Simulation summary

ceria (cerium(IV) oxide)
functional: GGA-PBE
cell volume per atom: 13.6 Å^3/atom
experimental value: volume 13.20 Å³/atom (diffraction)

intermetallic AuInSn (I4mm, #107)
functional: GGA-PBE
cell volume per atom: 23.8 Å^3/atom